Simulation summary

Q: What does r2SCAN meta-GGA give for Mg3 N4 Re1 [Pmn2<sub>1</sub>]?
A: The calculated least direct gap is 0.16 eV.

Task: estimate the HSE06+D3 result for Br1 Cs1 F4 [Immm].
Answer: calculated least direct gap 5.36 eV, calculated band gap with spin-orbit coupling 5.34 eV, density 4.08 g/cm³ and energy above competing phases -67 meV/atom

Task: estimate the HSE06 hybrid DFT result for Gd2 Ge1 O5 [P2<sub>1</sub>/c].
Answer: calculated least direct gap 5.63 eV and calculated band gap with spin-orbit coupling 5.62 eV

Task: estimate the HSE06 hybrid DFT result for Al2 Se1 Te1 [R3m].
Answer: calculated least direct gap 2.06 eV

Q: What does HSE06 hybrid DFT give for Sm3AlO6 [Cmc21] (remark: 4f levels left out)?
A: The calculated least direct gap is 6.00 eV and the calculated band gap with spin-orbit coupling is 5.82 eV.

Task: estimate the r²SCANh result for N3 Rb1 [P4/mmm].
Answer: calculated least direct gap 5.01 eV, calculated band gap with spin-orbit coupling 5.01 eV, density 2.71 g/cm³ and energy above competing phases 19 meV/atom
In experiments on N3 Rb1 (I4/mcm), the density is 2.788 g/cm³ (293 K).

Q: What does HSE06 hybrid DFT give for Be2GeSiP4 [I-4]?
A: The calculated least direct gap is 1.92 eV.

Task: estimate the HSE06 hybrid DFT result for Cd1 Mg1 S1 Te1 [R3m].
Answer: calculated least direct gap 1.61 eV

Q: What does HSE06 hybrid DFT give for wurtzite GaN [P6<sub>3</sub>mc]?
A: The calculated least direct gap is 3.21 eV, the calculated band gap with spin-orbit coupling is 3.20 eV, the density is 6.11 g/cm³ and the energy above competing phases is -554 meV/atom.
As measured, it has a band gap of 3.36 eV (bulk), a band gap of 3.5 eV (bulk) and a density of 6.109 g/cm³ (hexagonal, single crystal).

Q: What does HSE06 hybrid DFT give for N6 Zn1 [C2]?
A: The calculated least direct gap is 5.00 eV.

Task: estimate the r²SCAN+U result for O4 Sn2 Ti1 [P4<sub>2</sub>/mbc].
Answer: calculated least direct gap 1.42 eV
In the lab, it shows a band gap of 1.5 eV (powder, surface photovoltage spectroscopy).

Q: What does HSE06 hybrid DFT give for Cu2 Ge1 Mg1 Se4 [I-42m]?
A: The calculated least direct gap is 1.25 eV.

Task: estimate the r2SCAN meta-GGA result for Ba1 Cu2 Te2 [Pnma].
Answer: calculated least direct gap 0.81 eV

Task: estimate the HSE06 hybrid DFT result for Hg2 S1 Te2 Zn1 [Cmc2<sub>1</sub>].
Answer: calculated least direct gap 0.79 eV

Task: estimate the HSE06 hybrid DFT result for In2TeS4 [I4/m].
Answer: calculated least direct gap 2.71 eV

Q: What does r²SCAN+U+rVV10 give for Co3 F6 O6 Sb4 [R3]?
A: The calculated least direct gap is 2.89 eV.

Task: estimate the HSE06 hybrid DFT result for Al1 Ba1 La1 O4 [P2<sub>1</sub>2<sub>1</sub>2<sub>1</sub>].
Answer: calculated least direct gap 6.07 eV

Task: estimate the HSE06 hybrid DFT result for Cd1 Mg2 Se5 Zn2 [I-4m2].
Answer: calculated least direct gap 2.59 eV

Q: What does HSE06 hybrid DFT give for Ba6 F34 Mg11 [P-1]?
A: The calculated least direct gap is 9.04 eV.

Q: What does HSE06 hybrid DFT give for Bi1 Co2 O6 [P-31m]?
A: The calculated least direct gap is 0.80 eV, the density is 7.77 g/cm³ and the energy above competing phases is 213 meV/atom.

Task: estimate the HSE06 hybrid DFT result for Be1 Mg1 Se2 [I-42d].
Answer: calculated least direct gap 3.65 eV and calculated band gap with spin-orbit coupling 3.52 eV

Q: What does HSE06 hybrid DFT give for Mg2 N4 Si1 Sn1 [Pmn2<sub>1</sub>]?
A: The calculated least direct gap is 3.06 eV.

Q: What does HSE06 hybrid DFT give for Bi2 O9 Sr1 Ta2 [I4/mmm]?
A: The calculated least direct gap is 4.12 eV.
In the lab, Bi2 O9 Sr1 Ta2 (Cmc21) shows a band gap of 3.94 eV (photoconductivity).

Q: What does HSE06 hybrid DFT give for O5 V2 [Pmmn]?
A: The calculated least direct gap is 4.07 eV, the density is 3.12 g/cm³ and the energy above competing phases is -34 meV/atom.
In experiments on it, the smallest direct gap is 2.3 eV (powder, diffuse reflectance) and the density is 3.32 g/cm³ (293 K).